r²SCAN+rVV10 predicts that Cu3LiSe2 (space group C2/m) has a cell volume per atom of 17 Å3/atom.

r2SCAN gives Be22Hf6Ru (space group Fm-3m) a cell volume per atom of 11 Å3/atom.

r²SCAN+rVV10 gives I2Sr (space group Pnma) a cell volume per atom of 46 Å3/atom. In experiments on I2Sr (Pnma), the volume is 42.38 Å³/atom (diffraction).

r2SCAN predicts that Rb2LiNbO4 (space group P21) has a cell volume per atom of 18 Å3/atom.

r2SCAN predicts that HgIn6K2 (space group P-3m1) has a cell volume per atom of 29 Å3/atom.

r2SCAN gives GaGePd (space group F-43m) a cell volume per atom of 18 Å3/atom.

HSE06 predicts that ilmenite MgO3Sn has a cell volume per atom of 11 Å3/atom.

r2SCAN gives BaGa2Se6Si (space group P1) a cell volume per atom of 27 Å3/atom.

LDA gives BeC2N2S2 (space group C2) a cell volume per atom of 17 Å3/atom.

r²SCAN+rVV10 predicts that Cs2K2P2Zn (space group R-3m) has a cell volume per atom of 38 Å3/atom.

r²SCAN+rVV10 predicts that Cs2HfI6 (space group P-3m1) has a cell volume per atom of 43 Å3/atom. Experimentally, Cs2HfI6 (Fm-3m) has a volume of 43.46 Å³/atom (diffraction).

r²SCAN+rVV10 gives GeTe2Zn (space group P3m1) a cell volume per atom of 28 Å3/atom.

r2SCAN gives AsCuP (space group P21/c) a cell volume per atom of 18 Å3/atom.

r²SCAN+U predicts that FeLi3Ni4O8 (space group I4/mmm) has a cell volume per atom of 9 Å3/atom.

r²SCAN+rVV10 predicts that Al6H5Li5 (space group I4/mmm) has a cell volume per atom of 11 Å3/atom.

r2SCAN gives AcO6RbZr2 (space group Pmn21) a cell volume per atom of 15 Å3/atom.